Computed values

DFT-LDA run on K2Na2SeTe (space group P4mm) finished: incompressibility = 24 GPa
rVV10 run on Zr₃PtS₄Se₂Te₂ (space group P1, no. 1) finished: V/N = 25.2 Å³ per atom
GGA-PBEsol run on MgHg₂ZnS₄ (space group R3m, no. 160) finished: incompressibility = 62 GPa
PET-OMAD-S (machine-learned potential) run on Pt2Cu5Ni (space group I4/mmm), +2% biaxial strain in the (100) plane, other dimensions held (remark: without LO-TO splitting) finished: highest Γ-point phonon frequency = 237 cm-1
PET-OMAD-S+D3(BJ) (machine-learned potential) run on RbNaTeBr₄Cl₂ (space group C2, no. 5) (remark: doubtful: it relaxed to a cell whose proportions differ from the given one's by over 8%) finished: V/N = 33.2 Å³ per atom
LAK run on LaNi₄Ga (space group Cmmm, no. 65) (remark: doubtful: it includes the strain energy of another functional's geometry) finished: E_form = -0.32 eV atom⁻¹
SevenNet-0 (machine-learned potential) run on SnSe₂ (tin(IV) selenide) (space group P2₁, no. 4) finished: V/N = 35.3 Å³ per atom; vs observed: SnSe2 (P-3m1): volume 25.64 Å³/atom (diffraction)
r²SCAN run on IrRhPt₁₀ (space group C2/m, no. 12), +1.5% (001) biaxial strain finished: DOS within ~0.4 eV of E_F = 1.469 states/eV per atom, ΔE vs. the undeformed cell = 5.266 meV/atom, mean in-plane stress σ_∥ (positive = tensile) = 3.765 GPa
HISS+SOC run on Cd2Zn3Se3Te2 (space group R3m) finished: computed E_g = 0.94 eV
PET-MAD-S 1.6 (machine-learned potential) run on Cu₂HgPbS₄ (space group I-42m, no. 121) finished: incompressibility = 65 GPa
r²SCAN run on Pb₂CdSnTe₄ (space group P4mm, no. 99) finished: DOS within ~0.2 eV of E_F = 0.067 states/eV per atom
GGA-PBEsol run on CaMgIn (space group P4/nmm, no. 129), under an applied pressure of 2 GPa finished: min. optical phonon freq. at Γ (imag. as negative) = 73.67 cm-1
GGA-PBEsol run on 2H-ScCuO2 (space group P63/mmc) finished: computed E_g = 2.35 eV; vs observed: ScCuO2 (phase not stated): band gap 3.5 eV
r²SCAN run on ScSb (scandium monoantimonide) (space group P6₃/mmc, no. 194) (remark: doubtful) finished: bare c-axis plasma frequency ω_p,c = 1.956 eV
GGA-PBEsol run on MgCdPbSiPAs₃ (space group P1, no. 1) finished: incompressibility = 57 GPa
GGA-PBEsol run on BaCu2P2 (space group I4/mmm) finished: elastic modulus C33 = 80.55 GPa, elastic modulus C44 = 53.62 GPa, direction-averaged Drude plasma frequency = 4.580 eV, in-plane Drude plasma frequency = 4.896 eV, bare c-axis plasma frequency ω_p,c = 3.869 eV, direction-averaged ρλ = 13.23 10⁻¹⁶ Ω m²